Simulation summary

formula, space group, system, method, remark, result, measured
NpSn₃ intermetallic, "P4/mmm, no. 123", "(100) biaxial strain, ε = +1.5%", PBEsol, -, net magnetic moment μ 0.00 μB per atom, -
PtV₂SnS₈ (platinum vanadium tin sulfide), "P2/m, no. 10", -, rVV10, -, bulk modulus B0 46 GPa, -
Pd₃TeSSe₄, "P3m1, no. 156", "(0001) biaxial strain, ε = +0.5%", r2SCAN+D3(BJ), -, average volume per atom 20.0 Å³/atom, -
LuF₃ (lutetium fluoride), "Pm3̄m, no. 221", "ε = +2.4% along [001], all other strain components zero", PBEsol, -, static dielectric constant 6.5, "unstrained LuF3 (Pnma): static permittivity = 9.629 (along b, 295 K, polarized infrared reflectance)"
PtC₂O₄, "P2₁/c, no. 14", -, PBEsol, doubtful: a label or description may not fit the structure that was computed, cell parameter a 5.118 Å; unit-cell parameter b 7.441 Å; c-axis lattice parameter 6.313 Å; cell angle beta (conventional cell) 126.5 deg, -
Mg2GdPt9, R-3m, -, OFR2, -, DOS within ~0.4 eV of EF 0.640 states/eV per atom; spin polarisation in the vicinity of the Fermi level -1.13 %; max. atomic spin moment ms 6.641 μB, -
WAl8, I4/mmm, +2% biaxial strain in the (001) plane, r²SCAN, -, cell parameter a 8.867 Å; c-axis lattice parameter 3.642 Å; ρ 4.637 g cm⁻³; mean nearest-neighbour distance 2.726 Å; shortest W–neighbor distance in the first coordination shell 2.718 Å; largest W–ligand distance in the first coordination shell 2.888 Å, -
D022 VPd₃, "I4/mmm, no. 139", -, PBEsol, not the ground state, E_form -0.27 eV atom⁻¹, -